Calculated properties

crystal; space group; system; measured; functional; remark; result
HgCaMg₂O₄; R3m; at p = 5 GPa; -; PET-OMat-S+D3(BJ) (machine-learned potential); -; volume 11.3 Å³ per atom
VCaS₃; P4mm; -; -; GGA-PBE; -; formation energy -1.10 eV per atom
ordered Si₀.₇₅Ge₀.₂₅O₂; R3̄; biaxially strained by +3% in the (0001) plane; -; r²SCAN; -; hole mass (harmonic mean over directions) 1.504 m_e
ordered Si₀.₅Ge₀.₅; Pmma; -; Si0.5Ge0.5 (diamond-type random alloy, Fd-3m): highest zone-centre phonon 490 cm⁻¹ (film, 300 K, Raman scattering); AM05; without LO-TO splitting; highest zone-center phonon 478 cm⁻¹
ZnSiN₂; R3m; -; -; LDA (VWN); -; electron effective mass 0.22 electron masses
ScGe₂BiSe₅; P3m1; -; -; r²SCAN; doubtful: the average over energy may be far from the value at the Fermi level itself, and can even change the other way; density of states within about 0.2 eV of the Fermi level 0.194 states/eV per atom
TaNbN; P3m1; -; -; PET-OMAD-S (machine-learned potential); without LO-TO splitting; highest zone-center phonon 571 cm⁻¹
ordered In₀.₅Al₀.₂₅Ga₀.₂₅As; Pm; biaxially strained by +2.25% in the (010) plane; -; GGA-PBE; -; "energy relative to the unstrained cell 8.492 meV/atom; mean in-plane stress, positive in tension 2.401 GPa"
ordered Hf₀.₂₅Zr₀.₇₅N; C2/m; -; -; LAK; doubtful: it includes the strain energy of another functional's geometry; formation energy -1.83 eV per atom
ordered Ba₀.₅Sr₀.₅TiO₃; Amm2; -; -; GGA-PBEsol; doubtful: it includes the strain energy of another functional's geometry; formation energy -3.20 eV per atom
Ti₈CN₇; Cmmm; biaxially strained by +1% in the (001) plane; -; PET-OMat-S (machine-learned potential); -; volume 9.8 Å³ per atom
ReSnTe₄; P2/m; -; -; PET-OMAD-S (machine-learned potential); doubtful: it relaxed to a cell whose proportions differ from the given one's by over 8%; bulk modulus 40 GPa
BiLi₆RbO₆; R3̄m; -; -; MACE-MPA-0 (machine-learned potential); -; volume 11.5 Å³ per atom
Ga₂ScN₃; P3m1; at the lattice parameters of ScIn₂N₃; -; GGA-PBEsol; without LO-TO splitting; highest zone-center phonon 540 cm⁻¹
ordered Cd₀.₅Zn₀.₅O; P3m1; -; -; PET-OMAD-S (machine-learned potential); -; lowest optical phonon at the zone centre (negative if imaginary) 65.00 cm⁻¹
GeSi₅; Pm; -; -; GGA-PBE; doubtful; electron effective mass 0.36 electron masses